Calculated properties

PET-OMat-S (machine-learned potential) predicts that orthorhombic Li$_{12}$Mn$_4$SO$_{11}$ in Amm2 (biaxially strained by +2% in the (010) plane) (remark: not the ground state) has a mean atomic volume of 11.5 Å³ per atom.

PBEsol+D3 gives matlockite-type BaFBr a computed E$_g$ of 5.04 eV. In the lab, it shows an optical gap of 7.6 eV (excitation spectrum threshold).

CHGNet 0.3.0 (machine-learned potential) gives rhombohedral Ni$_4$In$_7$Sb in R3m a mean atomic volume of 20.0 Å³ per atom.

optB88-vdW predicts that hexagonal scandium nitride in P6$_3$/mmc (biaxially strained by -1.5% in the (0001) plane) has an orientationally averaged effective hole mass (harmonic average) of 0.339 m0, a strain energy of 6.869 meV/atom and an avg. in-plane stress (+ = tension) of -5.647 GPa.

PBE+rVV10L predicts that monoclinic MnFe$_5$Sn$_2$Ge$_2$ in Cm (uniaxial strain ε = +3% along [100]) has a magnetic moment per atom of 1.12 μ_B/atom.

CHGNet 0.3.0 (machine-learned potential) predicts that orthorhombic ordered Hf$_{0.5}$Zr$_{0.5}$GeO$_4$ in C222 has a wavenumber of the lowest-lying optical phonon at the Brillouin zone centre (negative if imaginary) of 70.12 cm^-1.

mBJ predicts that Ruddlesden–Popper Ba$_3$Sn$_2$O$_7$ has an electron band mass of 0.43 m0.

PBEsol predicts that monoclinic CoPd$_3$GeSi$_3$ in Pm (under biaxial strain of +2% in the (001) plane, other dimensions fixed) has a density of states within about 0.2 eV of the Fermi energy of 0.295 states/eV per atom, a strain energy of 12.77 meV/atom and an avg. in-plane stress (+ = tension) of 6.900 GPa.

LDA gives trigonal NbBiI in P3m1 a density of states within about 0.2 eV of the Fermi energy of 1.062 states/eV per atom and a Fermi-surface average of v$_F$ of 2.784 10⁵ m/s.

PBE+D3(BJ) gives monoclinic SnPtS$_4$ in P2/m a ρ of 6.097 g/cm3, a mean distance to the closest neighbouring atom of 2.430 angstrom, an a of 5.298 angstrom, a cell length b of 3.632 angstrom, a lattice constant c of 6.257 angstrom and a cell angle beta (conventional cell) of 90.77 deg.

PET-OMAD-S (machine-learned potential) gives ZnSiN2 in P3m1 a mean atomic volume of 10.5 Å³ per atom.

LDA predicts that Janus PtSSe in P3m1 has a Fermi-surface average of v$_F$ of 4.093 10⁵ m/s, a G$_{Hill}$ of 48.78 GPa, an isotropic Young's modulus in the Voigt–Reuss–Hill (VRH) scheme of 122.1 GPa, an elastic modulus C$_{11}$ of 218.7 GPa, an elastic modulus C$_{12}$ of 74.87 GPa and an elastic modulus C$_{13}$ of 54.87 GPa.

PBE gives cubic ordered Si$_{0.625}$Ge$_{0.375}$ in P$\bar{4}$3m (biaxially strained by +1.2% in the (111) plane) a computed E$_g$ of 0.46 eV.

MS2 gives trigonal ordered CdSe$_{0.5}$Te$_{0.5}$ in P3m1 (remark: doubtful: it includes the strain energy of another functional's geometry) a formation enthalpy of -0.47 eV per atom.

PET-OMAD-S (machine-learned potential) gives Pb3Si3C2 in P3m1 a formation enthalpy of 1.53 eV per atom.

PBE+D3(BJ) gives trigonal ordered W$_{0.5}$Mo$_{0.5}$S$_{1.75}$Se$_{0.25}$ in P3m1 (biaxially strained by +1% in the (0001) plane) a (0001) out-of-plane strain of -0.341 %.